Computed values

monoclinic Ti2Ta2C3 in C2/m; r²SCAN; G-modulus 148 GPa; Young's modulus of elasticity 367 GPa; transverse contraction ratio 0.24; mass per unit volume 9.73 g/cm³; inverse volume compressibility 232 GPa; universal anisotropy index A^U 0.30
monoclinic AuAlTe in C2/m; r2SCAN+rVV10; G-modulus 19.2 GPa; Young's modulus of elasticity 48.1 GPa; transverse contraction ratio 0.25; mass per unit volume 8.00 g/cm³; inverse volume compressibility 18.2 GPa; universal anisotropy index A^U 10
orthorhombic Sc4Sb3P in Cmmm; r²SCAN; G-modulus 45.5 GPa; Young's modulus of elasticity 114 GPa; transverse contraction ratio 0.25; mass per unit volume 5.04 g/cm³; inverse volume compressibility 76.7 GPa; universal anisotropy index A^U 0.70
CsSmS2 in P63/mmc; r2SCAN+rVV10; G-modulus 26.5 GPa; Young's modulus of elasticity 66.6 GPa; transverse contraction ratio 0.26; mass per unit volume 4.83 g/cm³; inverse volume compressibility 45.5 GPa; universal anisotropy index A^U 0.00
MoSi2-type Ti2Pd; r²SCAN; G-modulus 65.4 GPa; Young's modulus of elasticity 172 GPa; transverse contraction ratio 0.31; mass per unit volume 7.03 g/cm³; inverse volume compressibility 152 GPa; universal anisotropy index A^U 0.71
tetragonal Sc2TiZn3 in P4/mmm; r²SCAN; G-modulus 53.0 GPa; Young's modulus of elasticity 133 GPa; transverse contraction ratio 0.26; mass per unit volume 5.30 g/cm³; inverse volume compressibility 91.0 GPa; universal anisotropy index A^U 1.8
orthorhombic Sr2ZnBi2 in Ibam; r2SCAN+rVV10; G-modulus 20.2 GPa; Young's modulus of elasticity 51.4 GPa; transverse contraction ratio 0.27; mass per unit volume 6.60 g/cm³; inverse volume compressibility 37.1 GPa; universal anisotropy index A^U 0.28
Hf2AlSn in P21/m; r²SCAN; G-modulus 47.1 GPa; Young's modulus of elasticity 124 GPa; transverse contraction ratio 0.32; mass per unit volume 10.1 g/cm³; inverse volume compressibility 111 GPa; universal anisotropy index A^U 2.6
trigonal YCoTeO6 in P-31c; r2SCAN+U; G-modulus 84.4 GPa; Young's modulus of elasticity 217 GPa; transverse contraction ratio 0.29; mass per unit volume 5.79 g/cm³; inverse volume compressibility 167 GPa; universal anisotropy index A^U 0.43
tetragonal TiPd12Au3 in P4/mmm; r²SCAN; G-modulus 50.7 GPa; Young's modulus of elasticity 139 GPa; transverse contraction ratio 0.37; mass per unit volume 12.9 g/cm³; inverse volume compressibility 179 GPa; universal anisotropy index A^U 1.5
ScVO4 in Cmcm; r²SCAN; G-modulus 50.3 GPa; Young's modulus of elasticity 128 GPa; transverse contraction ratio 0.27; mass per unit volume 3.40 g/cm³; inverse volume compressibility 85.3 GPa; universal anisotropy index A^U 0.48 [expt.: ScVO4 (I41/amd): density = 3600 kg/m³; ScVO4 (zircon, I41/amd): bulk modulus = 178 GPa (300 K, high-pressure powder XRD)]
hexagonal Ti2CP in P63/mmc; r²SCAN; G-modulus 126 GPa; Young's modulus of elasticity 311 GPa; transverse contraction ratio 0.23; mass per unit volume 4.57 g/cm³; inverse volume compressibility 193 GPa; universal anisotropy index A^U 0.46
Sc5MgAu6 in Immm; r²SCAN; G-modulus 38.9 GPa; Young's modulus of elasticity 104 GPa; transverse contraction ratio 0.34; mass per unit volume 10.3 g/cm³; inverse volume compressibility 107 GPa; universal anisotropy index A^U 0.51
tetragonal TlPO3 in P-421c; r²SCAN; G-modulus 7.1 GPa; Young's modulus of elasticity 19.6 GPa; transverse contraction ratio 0.37; mass per unit volume 5.83 g/cm³; inverse volume compressibility 25.7 GPa; universal anisotropy index A^U 2.9
orthorhombic Hg4SeS3 in Pmn21; r2SCAN+rVV10; G-modulus 12.7 GPa; Young's modulus of elasticity 35.4 GPa; transverse contraction ratio 0.40; mass per unit volume 7.68 g/cm³; inverse volume compressibility 56.3 GPa; universal anisotropy index A^U 0.33
orthorhombic CaCuIn2 in Cmcm; r²SCAN; G-modulus 36.4 GPa; Young's modulus of elasticity 90.2 GPa; transverse contraction ratio 0.24; mass per unit volume 6.26 g/cm³; inverse volume compressibility 56.9 GPa; universal anisotropy index A^U 0.36
La2Ru2Zn15 in R-3m; r²SCAN; G-modulus 51.8 GPa; Young's modulus of elasticity 132 GPa; transverse contraction ratio 0.28; mass per unit volume 7.95 g/cm³; inverse volume compressibility 97.7 GPa; universal anisotropy index A^U 0.11
tetragonal MgPtCu2 in P4/mmm; r²SCAN; G-modulus 68.7 GPa; Young's modulus of elasticity 178 GPa; transverse contraction ratio 0.30; mass per unit volume 10.6 g/cm³; inverse volume compressibility 147 GPa; universal anisotropy index A^U 0.70
trigonal Ba3Y2MoO9 in P-3m1; r²SCAN; G-modulus 71.4 GPa; Young's modulus of elasticity 181 GPa; transverse contraction ratio 0.27; mass per unit volume 5.93 g/cm³; inverse volume compressibility 130 GPa; universal anisotropy index A^U 0.40
triclinic C6H12Li2O12S2 in P-1; r2SCAN+rVV10; G-modulus 14.5 GPa; Young's modulus of elasticity 37.4 GPa; transverse contraction ratio 0.29; mass per unit volume 1.96 g/cm³; inverse volume compressibility 26.6 GPa; universal anisotropy index A^U 3.6
Ba2MnInSe5 in Cmc21; r2SCAN+rVV10; G-modulus 12.7 GPa; Young's modulus of elasticity 34.5 GPa; transverse contraction ratio 0.36; mass per unit volume 5.47 g/cm³; inverse volume compressibility 39.9 GPa; universal anisotropy index A^U 2.2
monoclinic Pd7Al3 in C2/m; r²SCAN; G-modulus 61.6 GPa; Young's modulus of elasticity 165 GPa; transverse contraction ratio 0.34; mass per unit volume 9.51 g/cm³; inverse volume compressibility 174 GPa; universal anisotropy index A^U 0.32
orthorhombic CaNi2Fe(PO4)3 in Imma; r2SCAN+U; G-modulus 65.5 GPa; Young's modulus of elasticity 167 GPa; transverse contraction ratio 0.27; mass per unit volume 3.79 g/cm³; inverse volume compressibility 121 GPa; universal anisotropy index A^U 0.16
cubic Mg3NF3 in Pm-3m; r²SCAN; G-modulus 92.4 GPa; Young's modulus of elasticity 220 GPa; transverse contraction ratio 0.19; mass per unit volume 3.21 g/cm³; inverse volume compressibility 120 GPa; universal anisotropy index A^U 0.01 [expt.: density = 3.18 g/cm³ (cubic, X-ray density, powder X-ray diffraction)]